Simulation summary

orthorhombic Al$_{5}$PAs$_{4}$ (Imm2, orthorhombic)
functional: DFT-LDA
calculated minimum direct energy gap: 1.315 eV

monoclinic In$_{3}$GaSe$_{4}$ (Cm, monoclinic), atomically thin sheet, 2 layers thick
functional: PBE+D3(BJ)
calculated minimum direct energy gap: 1.097 eV

(11$\bar{2}$0)-oriented rhombohedral Pb$_{5}$SeTe$_{4}$ surface (R$\bar{3}$m, rhombohedral), 4.5 Å thick
functional: HSEsol
calculated minimum direct energy gap: 1.633 eV

(001)-oriented rock salt caesium chloride surface, 13.8 Å thick
functional: PBE+D3(BJ)
calculated minimum direct energy gap: 4.709 eV
observed: bulk CsCl (Pm-3m): band gap = 8.3 eV

(11$\bar{2}$0)-oriented trigonal In$_{2}$AlP$_{2}$As surface (P3m1, trigonal), 4.2 Å thick
functional: DFT (PBE)
calculated minimum direct energy gap: 1.985 eV

monoclinic BiSbSeTe$_{2}$ (P2/m, monoclinic), atomically thin sheet, thickness 1 layer
functional: HSE06 hybrid DFT
calculated minimum direct energy gap: 1.388 eV

trigonal Cs$_{2}$NaBr$_{3}$ (P$\bar{3}$m1, trigonal)
functional: HSE06@PBE
calculated minimum direct energy gap: 5.208 eV

chalcopyrite magnesium silicon nitride (I$\bar{4}$2d, tetragonal)
functional: DFT (PBE)
calculated minimum direct energy gap: 3.699 eV
observed: MgSiN2 (Pna21): smallest direct gap = 6.35 eV (film, optical transmittance)